First-principles data

Formula  Symmetry  Case  Method  Remark  Result  measured
SiO2  P6422  +3% uniaxial strain along [1-100]  non-SCC DFTB (tight binding)  -  strain energy per atom 4.575 meV/atom; uniaxial stress (tension positive) 3.862 GPa  -
STeW  P-3m1, No. 164  -1.5% (0001) biaxial strain  r²SCAN+rVV10  -  computed E<sub>g</sub>^dir 1.594 eV  -
LaRbS2  R-3m  ε_[0001] = +1.6%, uniaxial  DFT-PBEsol  -  computed E<sub>g</sub> 2.5 eV  LaRbS2 (R-3m): optical gap = 3.84 eV (at room temperature, from photoluminescence excitation spectra, on an Eu-doped single crystal)
NbW  Pm-3m, No. 221  -  MACE-MPA-0 (machine-learned potential)  -  K<sub>0</sub> 271 GPa  -
AlLa<sub>2</sub>O<sub>6</sub>Sc  P4/mmm, No. 123  pressure: 2.5 GPa  WC  -  computed E<sub>g</sub>^dir 2.845 eV  -
Hf<sub>2</sub>O<sub>8</sub>TiZr  C222, No. 21  -  DFT-r2SCAN  -  lattice parameter along the a axis 5.566 angstrom; length of lattice vector b 10.34 angstrom; lattice parameter c 5.575 angstrom; density 6.460 g/cc; mean nearest-neighbour distance 2.005 angstrom  -
BiTaO4  Cmmm  started as P2/m  DFT-PBEsol  -  density 8.909 g/cc; mean nearest-neighbour distance 2.041 angstrom; lattice parameter along the a axis 7.198 angstrom; length of lattice vector b 7.306 angstrom; lattice parameter c 3.218 angstrom; minimum pair distance r<sub>min</sub> around Bi sites 2.306 angstrom  BiTaO4 (phase not stated): density = 9.149 g/cm³ (from XRD lattice parameters)
Al<sub>2</sub>LiNaO<sub>4</sub>  Pc, No. 7  -  DFT-PBE  -  lattice parameter along the a axis 5.084 angstrom; length of lattice vector b 6.808 angstrom; lattice parameter c 5.405 angstrom; density 2.625 g/cc; mean nearest-neighbour distance 1.858 angstrom; lattice parameter β (conventional cell) 90.31 °  -
hcp Ni  -  -  PW91  -  volume 11 Å³ per atom  Ni (Fm-3m): volume = 10.94 Å³/atom (diffraction)
MgZnH2F2  Cmmm  -  DFT-PBE  doubtful: it includes the strain energy of another functional's geometry  ΔE<sub>f</sub> -1.4 eV atom⁻¹  -
GePdW  P-62m, No. 189  -  DFT-PBE  -  electronic DOS in a window of about ±0.2 eV centered on the Fermi energy 0.697 states/eV per atom  -
CaFe<sub>4</sub>O<sub>8</sub>Zn  R3m, No. 160  -  rigid-ion Morse (force field)  -  K<sub>0</sub> 181 GPa  -